First-principles data

## ordered Sn<sub>0.75</sub>Ge<sub>0.25</sub> (space group Cc)
DFT (PBEsol) results
magnetization M: 0.00 μB per atom

## ordered Cd<sub>0.5</sub>Zn<sub>0.5</sub>Sb<sub>2</sub> (space group P4<sub>1</sub>), temperature: 300
Boltzmann equation in r2SCAN+rVV10 results
κ<sub>l</sub>,avg (300 K, phonon BTE, r2SCAN): 3.79 W/m·K
r2SCAN BTE phonon thermal conductivity κ<sub>ph</sub> in the direction of poorest heat conduction at room temperature: 3.11 W/m·K
highest-to-lowest directional ratio of lattice thermal conductivity κ<sub>l</sub> at room temperature obtained by solving the BTE with r2SCAN force constants: 1.32
mean relative phonon linewidth at room temperature (BTE, r2SCAN): 1.45 %
relative coherence contribution to the lattice thermal conductivity at room temperature (BTE, r2SCAN): 2.29 %

## tantalum hemicarbide (space group Pnnm)
r2SCAN meta-GGA results
mean atomic volume: 13.8 Å³/atom
experiment: Ta2C (P-3m1): volume 13.77 Å³/atom (293 K, diffraction)

## ordered Ge<sub>0.5</sub>Si<sub>0.5</sub>Te (space group R3m)
r2SCAN+rVV10 results
magnetization M: 0.00 μB per atom

## ordered K<sub>1.5</sub>Na<sub>1.5</sub>Bi (space group P-4m2)
r2SCAN+rVV10 results
fraction of the positive contribution to thermal expansion canceled by modes with negative Grüneisen parameters at room temperature (r2SCAN): 0.00 %
adiabatic temperature change with pressure dT_ad/dP (300 K, r2SCAN with dispersion): 26.9 K/GPa

## ordered RbBr<sub>0.5</sub>Cl<sub>2.5</sub> (space group Pmn2<sub>1</sub>)
r2SCAN+rVV10 results
max. AOFM for longitudinal acoustic waves: 104.25 10⁻¹⁵ s³/kg
maximum Brillouin figure of merit n⁷p²/(ρv): 1585.5 10⁻⁹ m² s/kg
pressure coefficient of the mean refractive index: 48.44 10⁻³ per GPa
maximum stress-optic coefficient: 94.8 per TPa

## CuAl<sub>2</sub>Si<sub>2</sub>As<sub>5</sub> (041) (space group C2)
r2SCAN meta-GGA results
remark: may be polar
specific surface energy: 0.87 J m-2

## Ti-Os compound Ti<sub>4</sub>Os<sub>3</sub> (space group R-3)
r2SCAN meta-GGA results
shear modulus: 119 GPa
modulus of elasticity: 305 GPa

## TiTeSe<sub>2</sub>O<sub>8</sub> (space group Aem2)
r2SCAN+rVV10 results
magnetization M: 0.00 μB per atom

## Bi2MoO6 (space group Pca21)
r2SCAN with independent particles and HSE06's gap, at long wavelengths results
IPA birefringence Δn(0) in the static limit: 0.090
long-wavelength refractive index (IPA): 2.39

## strontium lead copper oxide (SrPbCu<sub>4</sub>O<sub>4</sub>) (space group P-1), temperature: 300
Boltzmann equation in r2SCAN+U results
average lattice thermal conductivity at room temperature (r2SCAN+U): 1.05 W/m·K
lattice thermal conductivity along the least conductive direction at room temperature (BTE, r2SCAN+U): 0.91 W/m·K
κ<sub>lat</sub> anisotropy ratio (max/min) at room temperature from BTE calculations using r2SCAN with a Hubbard U correction: 1.34
r2SCAN+U BTE mode-averaged phonon linewidth normalized by frequency at room temperature: 6.53 %
κ<sub>C</sub>/(κ<sub>P</sub> + κ<sub>C</sub>) at room temperature (r2SCAN+U phonon BTE): 30.15 %

## Cs2Sn2Te5 (space group C2/c), (100) surface
r2SCAN+rVV10 results
specific surface energy: 0.16 J m-2

## delafossite CuScO2 (space group R-3m), temperature: 300, grain: 20
r2SCAN+U results
r2SCAN+U Boltzmann-transport lattice thermal conductivity κ<sub>l</sub> along the highest-κ direction at room temperature: 31.55 W/m·K
orientation-averaged κ<sub>ph</sub> at room temperature with all elements monoisotopic (Boltzmann transport, r2SCAN with a Hubbard U correction): 24.28 W/m·K
four-phonon scattering fraction for heat-carrying modes at room temperature from the Boltzmann transport equation with r2SCAN+U: 19.3 %
phonon mean free path at 50% cumulative lattice thermal conductivity at room temperature (BTE, r2SCAN+U): 58.9 nm
lattice thermal conductivity along the a axis at room temperature from the Boltzmann transport equation with r2SCAN+U: 19.96 W/m·K
κ<sub>lat</sub>,b (300 K, BTE, r²SCAN+U): 19.96 W/m·K

## barium iodate (space group Fdd2)
r2SCAN+rVV10 results
calculated E<sub>g</sub>: 4.31 eV

## calcium yttrium hafnium nitride (CaYHf<sub>2</sub>N<sub>4</sub>) (space group Imma), pH: 7
a Pourbaix diagram (r2SCAN, with tabulated energies of ions and oxides) results
Gibbs free energy relative to the stable Pourbaix phases at 1.23 V and pH 7: 3.69 eV per atom
fraction of non-O, non-H atoms dissolved or released as gas at pH 7 and 1.23 V: 75 %
volume of oxygen-bearing solid decomposition products relative to the original volume at 1.23 V and pH 7: 0.7

## ZnTa2O6 (space group P42/nmc)
r2SCANh results
remark: without LO-TO splitting
maximum zone-center phonon frequency (no LO-TO splitting): 939 cm⁻¹

## Ga<sub>3</sub>GeCN<sub>3</sub> (space group Pmn2<sub>1</sub>)
r2SCAN meta-GGA results
calculated E<sub>g</sub> (direct): 2.32 eV

## Ag<sub>2</sub>In<sub>2</sub>SeS<sub>3</sub> (space group C2)
r2SCAN+rVV10 results
ΔH<sub>f</sub>: -0.54 eV per atom

## ordered Hf<sub>1.5</sub>Ti<sub>2.5</sub>N<sub>5</sub> (space group C2/m)
r2SCAN meta-GGA results
magnetization M: 0.00 μB per atom

## Ag-Cd compound AgCd<sub>3</sub> (space group Pmmn), (010)-oriented surface
r2SCAN meta-GGA results
specific surface energy: 0.67 J m-2

## magnesium manganese titanium oxide (MgMnTi<sub>2</sub>O<sub>6</sub>) (space group R3), (0001)-oriented surface
r2SCAN+U results
specific surface energy: 1.05 J m-2

## Co-Al compound Co<sub>2</sub>Al<sub>9</sub> (space group P2<sub>1</sub>/c)
r2SCAN meta-GGA results
shear modulus: 83 GPa
modulus of elasticity: 201 GPa

## thallium metaphosphate (space group P-42<sub>1</sub>c)
r2SCAN meta-GGA results
modulus of elasticity: 20 GPa

## platinum indium selenide (Pt<sub>3</sub>In<sub>2</sub>Se<sub>2</sub>) (space group R-3m)
r2SCAN meta-GGA results
incompressibility: 83 GPa

## Be3H2F4 (space group C2)
r2SCAN+rVV10 results
ΔH<sub>f</sub>: -2.35 eV per atom

## Sr3HfV2O9 (space group P-3m1), (10-10) surface
r2SCAN meta-GGA results
work function φ: 3.81 eV

## sodium zinc bromide (NaZnBr<sub>3</sub>) (space group R-3)
r2SCAN meta-GGA results
mean atomic volume: 26.4 Å³/atom

## copper bismuth telluride (Cu<sub>2</sub>Bi<sub>4</sub>Te) (space group R-3m)
r2SCAN+rVV10 results
incompressibility: 45 GPa

## NaSb<sub>5</sub>Te<sub>8</sub> (space group P2/m)
r2SCAN+rVV10 results
magnetization M: 0.00 μB per atom

## RuOs2GaAlSi3 (space group P-1)
HSE06 hybrid DFT results
calculated E<sub>g</sub>: 0.85 eV

## titanium molybdenum telluride (TiMo<sub>2</sub>Te<sub>6</sub>) (space group Cm)
r2SCAN+rVV10 results
ΔH<sub>f</sub>: -0.38 eV per atom

## ordered Mg<sub>0.5</sub>Zn<sub>0.5</sub>O (space group P3m1)
r2SCAN meta-GGA results
incompressibility: 137 GPa